1. Cu$_8$Mg$_3$Pd (P-4m2): DFT-PBEsol lattice constant a 4.829 Å, lattice constant c 6.937 Å, density 7.060 g/cm³, mean distance to the nearest neighbour 2.536 Å, shortest distance from Cu to its first shell of neighbours 2.404 Å, longest distance from Cu to its first shell of neighbours 2.868 Å
2. Sm3Co6Sn5 (Immm): DFT-PBE lattice constant a 4.318 Å, lattice constant b 9.844 Å, lattice constant c 12.49 Å
3. C$_2$CoLi$_2$O$_6$ (Fdd2): PBE+U lattice constant a 11.47 Å, lattice constant b 16.30 Å, lattice constant c 5.352 Å
4. Hf$_3$N$_8$Nb$_5$ (Fmm2): DFT-PBEsol lattice constant a 6.012 Å, lattice constant b 10.98 Å, lattice constant c 10.41 Å, density 10.74 g/cm³, mean distance to the nearest neighbour 2.200 Å, shortest distance from N to its first shell of neighbours 2.189 Å
5. CdGe$_2$O$_7$Sn (C2): DFT-r2SCAN lattice constant a 6.912 Å, lattice constant b 8.669 Å, lattice constant c 4.866 Å, density 5.689 g/cm³, mean distance to the nearest neighbour 1.817 Å, β of the conventional cell 102.1 °
6. rhombohedral antimony, -1% uniaxial strain along [11-20]: DFT-PBEsol lattice constant a 4.313 Å, lattice constant c 11.05 Å, density 6.862 g/cm³, mean distance to the nearest neighbour 2.913 Å, shortest distance from Sb to its first shell of neighbours 2.913 Å, longest distance from Sb to its first shell of neighbours 3.286 Å; vs measured: unstrained Sb (A7, R-3m): a = 4.307, c = 11.273 Å (299 K); unstrained Sb (rhombohedral, R-3m): density = 6.7 g/cm³ (293 K)
7. Al$_4$CoCu$_2$Pt (Cmmm), -2% biaxial strain in the (100) plane: DFT-PBEsol lattice constant a 6.096 Å, lattice constant b 11.55 Å, lattice constant c 2.905 Å, density 7.942 g/cm³, mean distance to the nearest neighbour 2.509 Å, shortest distance from Pt to its first shell of neighbours 2.613 Å
8. O$_4$TaTi (Cmmm), at 5 GPa: DFT-PBEsol lattice constant a 6.581 Å, lattice constant b 6.703 Å, lattice constant c 2.963 Å, density 7.439 g/cm³, mean distance to the nearest neighbour 1.980 Å, shortest distance from O to its first shell of neighbours 1.975 Å
9. BaHf$_2$O$_6$Sr (P4/mmm): DFT-r2SCAN lattice constant a 4.134 Å, lattice constant c 8.268 Å, density 7.965 g/cm³, mean distance to the nearest neighbour 2.229 Å, shortest distance from O to its first shell of neighbours 2.040 Å, longest distance from O to its first shell of neighbours 2.094 Å
10. Cu2NiSn (Pm), -1% uniaxial strain along [100]: DFT-PBEsol lattice constant a 4.627 Å, lattice constant b 4.285 Å, lattice constant c 5.345 Å, density 9.542 g/cm³, mean distance to the nearest neighbour 2.573 Å, shortest distance from Cu to its first shell of neighbours 2.534 Å
11. O$_4$Sn$_3$Zn (Pmm2), at 4.5 GPa: PBE+D3(BJ) lattice constant a 3.754 Å, lattice constant b 7.606 Å, lattice constant c 4.324 Å, density 6.530 g/cm³, mean distance to the nearest neighbour 2.109 Å
12. monoclinic hafnium oxide (P2$_1$/c), +3% biaxial strain in the (100) plane: DFT-PBE lattice constant a 5.057 Å, lattice constant b 5.374 Å, lattice constant c 5.503 Å, density 9.486 g/cm³, strain normal to the (100) plane -2.142 %; vs measured: HfO2 (P21/c): a = 5.116, b = 5.172, c = 5.295 Å (on the paper's own axes); unstrained HfO2 (monoclinic, P21/c): density = 10.3 g/cm³ (powder)
13. Mo2N (R-3m), -2.25% biaxial strain in the (0001) plane: DFT-PBE lattice constant a 2.835 Å, lattice constant c 15.24 Å, density 9.670 g/cm³, mean distance to the nearest neighbour 2.140 Å, shortest distance from N to its first shell of neighbours 2.140 Å, longest distance from N to its first shell of neighbours 2.140 Å; vs measured: unstrained Mo2N (cubic, Fm-3m): density = 9.46 g/cm³ (298 K)
14. CrNiSe$_2$ (P-3m1), at 7.5 GPa: DFT-PBEsol lattice constant a 3.516 Å, lattice constant c 5.463 Å, density 7.626 g/cm³, mean distance to the nearest neighbour 2.437 Å, shortest distance from Cr to its first shell of neighbours 2.468 Å, longest distance from Cr to its first shell of neighbours 2.732 Å
15. N$_6$Ta$_5$V (P-6), -0.5% uniaxial strain along [1-100]: DFT-r2SCAN lattice constant a 5.155 Å, lattice constant c 5.747 Å, density 13.01 g/cm³, mean distance to the nearest neighbour 2.067 Å, shortest distance from N to its first shell of neighbours 2.029 Å, longest distance from N to its first shell of neighbours 2.165 Å
16. Ca$_2$O$_9$Ta$_2$V$_2$ (P-3c1): PBE+U lattice constant a 5.533 Å, lattice constant c 14.32 Å
17. wurtzite magnesium oxide (P6$_3$mc), -2.4% uniaxial strain along [1-100]: DFT-PBEsol lattice constant a 3.247 Å, lattice constant c 5.086 Å, density 2.840 g/cm³, mean distance to the nearest neighbour 1.967 Å, shortest distance from O to its first shell of neighbours 1.967 Å, longest distance from O to its first shell of neighbours 1.988 Å; vs measured: unstrained MgO (periclase, cubic, Fm-3m): density = 3.6 g/cm³
18. AsGa$_2$Sb (P-4m2), at 0.5 GPa: DFT-PBEsol lattice constant a 4.172 Å, lattice constant c 11.72 Å, density 5.473 g/cm³, mean distance to the nearest neighbour 2.535 Å, shortest distance from Ga to its first shell of neighbours 2.492 Å, longest distance from Ga to its first shell of neighbours 2.608 Å
19. Hf4Al2CN (P-3m1), +1% biaxial strain in the (0001) plane: DFT-PBEsol lattice constant a 3.236 Å, lattice constant c 14.11 Å, density 10.31 g/cm³, mean distance to the nearest neighbour 2.415 Å, shortest distance from Al to its first shell of neighbours 2.941 Å, longest distance from Al to its first shell of neighbours 3.236 Å
20. HgTe$_2$Zn (R3m), +1% biaxial strain in the (0001) plane: DFT-PBE lattice constant a 4.570 Å, lattice constant c 22.09 Å, density 6.498 g/cm³, mean distance to the nearest neighbour 2.732 Å, shortest distance from Te to its first shell of neighbours 2.667 Å, longest distance from Te to its first shell of neighbours 2.854 Å
21. Al$_3$C$_3$In (P-6m2), -0.5% uniaxial strain along [0001]: DFT (LDA) lattice constant a 3.379 Å, lattice constant c 9.306 Å, density 4.182 g/cm³, mean distance to the nearest neighbour 2.001 Å, shortest distance from C to its first shell of neighbours 1.951 Å, longest distance from C to its first shell of neighbours 2.103 Å
22. Sb2Te3 (R-3m): PBE+D3(BJ) lattice constant a 4.275 Å, lattice constant c 29.79 Å, density 6.616 g/cm³, mean distance to the nearest neighbour 3.035 Å; vs measured: a = 4.275, c = 30.49 Å (300 K), density = 6.29 g/cm³ (solid at its melting point)
23. sillimanite (Al2SiO5) (Pnma), -0.8% biaxial strain in the (100) plane: DFT-r2SCAN lattice constant a 7.733 Å, lattice constant b 5.722 Å, lattice constant c 7.437 Å, density 3.271 g/cm³, mean distance to the nearest neighbour 1.673 Å, shortest distance from Al to its first shell of neighbours 1.708 Å; vs measured: Al2SiO5 (sillimanite, Pnma): a = 7.49 Å (approximate, on the paper's own axes); unstrained Al2SiO5 (sillimanite, Pnma): density = 3.24 g/cm³ (specific gravity)
24. YInN2 (P4/mmm), at 3 GPa: DFT-PBE lattice constant a 3.391 Å, lattice constant c 4.795 Å, density 6.979 g/cm³, mean distance to the nearest neighbour 2.398 Å, mean distance from the Y site to its 6 nearest neighbours 2.398 Å
25. GePt$_2$Si (Pmc2$_1$): DFT-PBE lattice constant a 3.688 Å, lattice constant b 6.098 Å, lattice constant c 5.747 Å, density 12.61 g/cm³, mean distance to the nearest neighbour 2.450 Å, shortest distance from Si to its first shell of neighbours 2.406 Å
26. MoN$_4$TiV$_2$ (P3m1), P3m1 order with 9% unlike pairs: DFT-PBEsol lattice constant a 2.784 Å, lattice constant c 10.75 Å, density 6.941 g/cm³, mean distance to the nearest neighbour 2.083 Å
27. Ge$_2$PbSi (P3m1), +0.8% biaxial strain in the (0001) plane: DFT-PBE lattice constant a 4.253 Å, lattice constant c 21.13 Å, density 5.728 g/cm³, mean distance to the nearest neighbour 2.556 Å, shortest distance from Ge to its first shell of neighbours 2.417 Å, longest distance from Ge to its first shell of neighbours 2.794 Å
28. nickel disilicide (Fm-3m): DFT-PBE lattice constant a 5.443 Å, density 4.730 g/cm³, mean distance to the nearest neighbour 2.357 Å, shortest distance from Ni to its first shell of neighbours 2.357 Å, longest distance from Ni to its first shell of neighbours 2.357 Å; vs measured: a = 5.406 Å (cubic), density = 4.83 g/cm³ (cubic, 298 K)
29. Eu3Fe6Ga2 (Im-3m): PBE+U lattice constant a 9.156 Å
30. NiPtSi$_2$ (Pmn2$_1$), +0.75% uniaxial strain along [010]: DFT-PBE lattice constant a 3.506 Å, lattice constant b 5.444 Å, lattice constant c 5.830 Å, density 9.249 g/cm³, mean distance to the nearest neighbour 2.367 Å, shortest distance from Ni to its first shell of neighbours 2.369 Å
31. PdPtSi$_2$ (Pmn2$_1$), +2.4% uniaxial strain along [100]: DFT-PBEsol lattice constant a 3.624 Å, lattice constant b 5.512 Å, lattice constant c 5.928 Å, density 10.03 g/cm³, mean distance to the nearest neighbour 2.421 Å, shortest distance from Pd to its first shell of neighbours 2.411 Å
32. Ba2SnTiO6 (P4/mmm), -0.5% biaxial strain in the (110) plane: DFT-PBEsol lattice constant a 4.053 Å, lattice constant c 8.035 Å, density 6.760 g/cm³, mean distance to the nearest neighbour 2.155 Å, shortest distance from Ba to its first shell of neighbours 2.809 Å, longest distance from Ba to its first shell of neighbours 2.898 Å